[DFT-PBEsol] ReV₃Ta₂ [R-3m]: elastic constant C33 = 398.4 GPa, elastic constant C44 = 113.2 GPa, Poisson's ratio (Hill average) = 0.315, longitudinal speed of sound in a polycrystal = 5.435 km/s, transverse speed of sound in a polycrystal = 2.826 km/s, elastic Debye temperature = 382.0 K
[DFT (r2SCAN)] SnCuBa [Imm2]: density of states within about 0.2 eV of the Fermi level = 0.288 states/eV per atom, Drude plasma energy (mean over directions) = 2.047 eV, resistivity times mean free path, ρλ (mean over directions) = 54.05 10⁻¹⁶ Ω m²
[DFT-PBEsol] Au2CuPd2Sn [R3m]: calculated band gap = 0.00 eV
[WC] Hf₃CN₂ [I4/mmm]: density of states within about 0.2 eV of the Fermi level = 0.233 states/eV per atom
[hybrid DFT (HSE06)] magnesium metaborate [Cccm]: calculated band gap = 7.63 eV
[DFT-PBEsol] HgSrBaP₂ [Cmc2₁]: transverse speed of sound in a polycrystal = 2.180 km/s, elastic Debye temperature = 239.0 K
[PET-OMat-S (machine-learned potential)] PtLaSiN [P4/nmm]: lowest optical phonon at the zone centre (negative if imaginary) = 58.20 cm⁻¹
[DFT (r2SCAN)] WNbCN [I4₁md]: energy of formation = -0.37 eV/atom
[optB86b-vdW] ordered PbSnSe₁.₅Te₀.₅ [Pmmm]: volume = 29.4 Å³/atom
[GAM] Al₂CuNaO₄ [R-3m], superlattice with a 1 + 1 repeat: mean electronic relative permittivity = 3.761, onset of strong absorption (10 per μm) = 3.194 eV, reflectance at 589 nm = 12.78 %, refractive index at 589 nm = 2.112, extinction coefficient at 589 nm = 0.029, refractive index at 193 nm = 1.860
[DFT-PBEsol] RbCsHOBr [P1], keeping the CsRbHOCl lattice (remark: without LO-TO splitting): top optical phonon = 3628 cm-1
[DFT (LDA)] AcSr₂NaTe₂Se₂ [P2/m]: energy of mixing from NaSr2AcTe4 and NaSr2AcSe4 in the P2/m structure = 8.262 meV/atom
[vdW-DF-cx] SnCu [Cmcm]: volume = 18.0 Å³/atom; vs experimental value: SnCu (P63/mmc): volume = 19.33 Å³/atom (diffraction)
[hybrid DFT (HSE06)] VAu₃S₂Te₂ [Cmm2]: calculated smallest direct gap = 1.301 eV
[DFT (r2SCAN)] Ti2Ta5W [C2]: bulk modulus = 186 GPa
[SevenNet-0 (machine-learned potential)] Ge3Si3C2 [Pmm2] (remark: doubtful: it relaxed to a cell whose proportions differ from the given one's by over 8%): volume = 15.8 Å³/atom